- Re4Si7 (Cm): DFT-r2SCAN lattice parameter a 23.149 Å, cell parameter along the b axis 3.141 Å, c-axis lattice parameter 8.287 Å, unit-cell angle β 92.82 °
- GdRh (Pm-3m): DFT-PBEsol lattice parameter a 3.406 Å; vs experiment: a = 3.443 Å (CsCl type)
- orthorhombic YFO (Pnma): LAK lattice parameter a 5.650 Å, cell parameter along the b axis 7.671 Å, c-axis lattice parameter 5.322 Å; vs experiment: a = 5.601, b = 7.613, c = 5.285 Å (295 K, powder XRD, on the paper's own axes)
- zinc-blende cadmium(II) sulfide (F-43m): PBE0 lattice parameter a 5.882 Å; vs experiment: a = 5.818 Å (β (cubic))
- Na2In2GeS6 (Cc): rVV10 lattice parameter a 12.326 Å, cell parameter along the b axis 7.782 Å, c-axis lattice parameter 12.463 Å, unit-cell angle β 109.51 °; vs experiment: a = 12.165, b = 7.821, c = 12.236 Å (single crystal, 293 K, single-crystal X-ray diffraction, on the paper's own axes)
- ZrCl3 (P63/mcm): DFT-PBEsol lattice parameter a 6.722 Å; vs experiment: a = 6.384, c = 6.134 Å (β)
- BiVO2(SeO3)2 (P21/c): B3LYP (remark: it relaxed far from the starting structure) lattice parameter a 7.401 Å, cell parameter along the b axis 7.226 Å, c-axis lattice parameter 29.232 Å, unit-cell angle β 86.75 °
- Ni4B3 (Pnma): DFT-PBE lattice parameter a 11.965 Å, cell parameter along the b axis 3.001 Å, c-axis lattice parameter 6.581 Å; vs experiment: a = 11.954, b = 2.982, c = 6.568 Å (diffraction, on the paper's own axes)
- rhombohedral potassium iodate: B3LYP lattice parameter a 6.324 Å, c-axis lattice parameter 8.425 Å
- NbIr (P4/mmm): B3LYP lattice parameter a 2.885 Å, c-axis lattice parameter 3.906 Å; vs experiment: a = 2.85, c = 3.861 Å (diffraction)
- C15 CaAl2 (Fd-3m): MS2 lattice parameter a 7.969 Å; vs experiment: a = 8.04 Å (C15 (Cu2Mg type), diffraction)
- rutile-type ruthenium oxide: BLYP lattice parameter a 4.580 Å, c-axis lattice parameter 3.151 Å; vs experiment: a = 4.51, c = 3.11 Å (tetragonal)
- NaSb (P21/c): PBE0 lattice parameter a 6.803 Å, cell parameter along the b axis 6.329 Å, c-axis lattice parameter 12.494 Å, unit-cell angle β 117.63 °; vs experiment: a = 6.8, b = 6.34, c = 12.48 Å (experimental cell quoted from Crystal Structures 1, on the paper's own axes)
- KAl3(SO4)2(OH)6 (R-3m): DFT-PBEsol lattice parameter a 6.999 Å, c-axis lattice parameter 17.111 Å; vs experiment: a = 6.97, c = 17.38 Å (alunite)
- hydrated lime (P-3m1): vdW-DF2 lattice parameter a 3.645 Å, c-axis lattice parameter 5.002 Å; vs experiment: a = 3.59 Å (hP3)
- WOF4 (P-1): DFT-PBE (remark: it relaxed far from the starting structure) lattice parameter a 5.890 Å, cell parameter along the b axis 9.282 Å, c-axis lattice parameter 9.355 Å, α 110.36 °, unit-cell angle β 90.54 °, lattice angle γ 90.45 °
- MnPS3 (C2/m): DFT-r2SCAN lattice parameter a 6.066 Å, cell parameter along the b axis 10.514 Å, c-axis lattice parameter 7.032 Å; vs experiment: a = 6.077, b = 10.55, c = 6.805 Å (monoclinic layered, powder XRD, on the paper's own axes)
- Co2MnGe (Fm-3m): revTPSS lattice parameter a 5.655 Å; vs experiment: a = 5.75 Å (L2_1)
- fluorite CdF2 (Fm-3m): AM05 lattice parameter a 5.405 Å; vs experiment: a = 5.41 Å (CaF2 type)
- Ru2Ge3 (P-4c2): vdW-DF3-opt2 lattice parameter a 5.749 Å, c-axis lattice parameter 9.309 Å; vs experiment: a = 5.709 Å (tetragonal Ru2Si3 type, x-ray diffraction)
- CaSnSiO5 (C2/c): vdW-DF3-opt2 lattice parameter a 6.690 Å, cell parameter along the b axis 8.950 Å, c-axis lattice parameter 7.162 Å, unit-cell angle β 113.31 °; vs experiment: a = 6.668 Å (X-ray diffraction, on the paper's own axes)
- caesium antimony bromide (P-3m1): vdW-DF2 lattice parameter a 8.104 Å, c-axis lattice parameter 10.027 Å; vs experiment: a = 7.896, c = 9.699 Å (trigonal layered halide perovskite, synchrotron powder XRD)
- orthorhombic silver(I) chromate: rVV10 lattice parameter a 10.085 Å, cell parameter along the b axis 6.988 Å, c-axis lattice parameter 5.603 Å; vs experiment: a = 10.065, b = 7.013, c = 5.538 Å (powder X-ray diffraction, on the paper's own axes)
- BaV2O6·H2O (P212121): DFT-r2SCAN lattice parameter a 7.389 Å, cell parameter along the b axis 9.000 Å, c-axis lattice parameter 9.784 Å